DFT results

| Formula | Symmetry | System | measured | Functional | Result |
|---|---|---|---|---|---|
| ordered AlAs0.25Sb0.75 (11-20) | P3m1 | thickness t = 8.5 Å | - | LDA | theoretical minimum vertical band gap 1.394 eV |
| CsMgI3 (10-10) | P6_3/mmc | thickness t = 14.1 Å | bulk CsMgI3 (CsNiCl3 type, P63/mmc): band gap = 4.8 eV (approximate value) | HSE | theoretical minimum vertical band gap 4.471 eV |
| Ba2CN2I2 | C2/m | - | - | HISS | theoretical minimum vertical band gap 5.193 eV; directional harmonic mean hole mass ⟨1/m_h*⟩⁻¹ 1.040 m_e |
| Rb2PtTe2 (1 0 0) | Immm | thickness t = 4.0 Å | - | HISS+SOC | theoretical minimum vertical band gap 0.966 eV |
| NbAsO5 | P4/n | - | - | optB86b-vdW | theoretical minimum vertical band gap 3.592 eV |
| double perovskite Sr2YSbO6 (0 1 0) | - | thickness t = 11.7 Å | - | rev-vdW-DF2 | theoretical minimum vertical band gap 2.344 eV |
| SiTe | Cmc2_1 | two-dimensional crystal, 3 layers thick | - | LDA | theoretical minimum vertical band gap 0.439 eV |
| ordered In0.5Ga0.5O (11-20) | R-3m | thickness t = 6.0 Å | - | HSE | theoretical minimum vertical band gap 0.282 eV |
| TlI3 (0 0 1) | Pnma | thickness t = 9.6 Å | - | HSE12s | theoretical minimum vertical band gap 2.724 eV |
| CdAt2 | R-3m | sheet, 3 layers | - | HSE06+D3 | theoretical minimum vertical band gap 2.448 eV; directional harmonic mean hole mass ⟨1/m_h*⟩⁻¹ 0.585 m_e |
| MgCd2STe2 (11-20) | P3m1 | thickness t = 4.4 Å | - | HSE | theoretical minimum vertical band gap 3.168 eV |
| BeO (0001) | P6_3/m | thickness t = 6.9 Å | bulk BeO (P63mc): band gap = 10.6 eV | r²SCAN | theoretical minimum vertical band gap 6.601 eV |
| PtSbAs (0 0 1) | P2_13 | thickness t = 6.2 Å | - | GGA-PBEsol | theoretical minimum vertical band gap 0.356 eV |
| AgCuS | Pnma | - | AgCuS (room-temperature orthorhombic (beta), Cmc21): band gap = 0.9 eV (optical diffuse reflectance) | sX-LDA | theoretical minimum vertical band gap 1.106 eV |
| AuBiTe (0 0 1) | P2_13 | thickness t = 3.4 Å | - | HSE | theoretical minimum vertical band gap 1.290 eV |
| SC16 GaAs (0 0 1) | - | thickness t = 3.5 Å | bulk GaAs (F-43m): band gap = 1.4 eV (300 K) | GGA-PBEsol | theoretical minimum vertical band gap 1.843 eV |
| BaCuAs | I4_1md | - | - | HSE | theoretical minimum vertical band gap 0.730 eV; directional harmonic mean hole mass ⟨1/m_h*⟩⁻¹ 0.418 m_e |
| Sc2Te3 (1 0 0) | Fddd | thickness t = 6.1 Å | - | r²SCAN | theoretical minimum vertical band gap 0.515 eV |
| BiSF | Pnma | - | - | HISS+SOC | theoretical minimum vertical band gap 2.475 eV |
| Pb3CdSSe3 | Cm | (010) surface, 8.4 Å film | - | r²SCAN | theoretical minimum vertical band gap 1.822 eV |
| ordered LiBa0.5Ca0.5P (11-20) | P-3m1 | thickness t = 8.8 Å | - | r²SCAN+SOC | theoretical minimum vertical band gap 1.483 eV |
| Cs2AgNbS4 | Fddd | - | - | HSE | theoretical minimum vertical band gap 3.321 eV |
| In3SbS6 | P21/m | (010) surface, 7.7 Å film | - | rMS-RPBEl | theoretical minimum vertical band gap 2.256 eV |
| Fr2HgF2Cl2 | I4/mmm | (100) surface, 9.9 Å film | - | HSE | theoretical minimum vertical band gap 4.266 eV |
| TlAsSe3 | P21 | - | - | HSE | theoretical minimum vertical band gap 1.591 eV; directional harmonic mean hole mass ⟨1/m_h*⟩⁻¹ 0.610 m_e |
| Cd2Zn3Se5 | I-4m2 | (100) surface, 8.2 Å film | - | GGA-PBEsol | theoretical minimum vertical band gap 1.520 eV |
| OsBiSe | P2_1/c | - | - | HISS | theoretical minimum vertical band gap 1.794 eV |
| ordered Sn0.625Ge0.375O | Pmm2 | two-dimensional crystal, 1-layer-thick film | - | HSE | theoretical minimum vertical band gap 1.981 eV |
| ordered InP0.25As0.25Sb0.5 (11-20) | P3m1 | thickness t = 6.6 Å | - | HSE | theoretical minimum vertical band gap 1.400 eV |
| Ge5S2SeTe2 | Cm | (010) surface, 5.9 Å film | - | HISS | theoretical minimum vertical band gap 0.937 eV |
| CsVCl6 (0 1 0) | C2/m | thickness t = 6.9 Å | - | HSE | theoretical minimum vertical band gap 2.131 eV |
| RaCoN3 | C2/m | - | - | HISS | theoretical minimum vertical band gap 0.991 eV |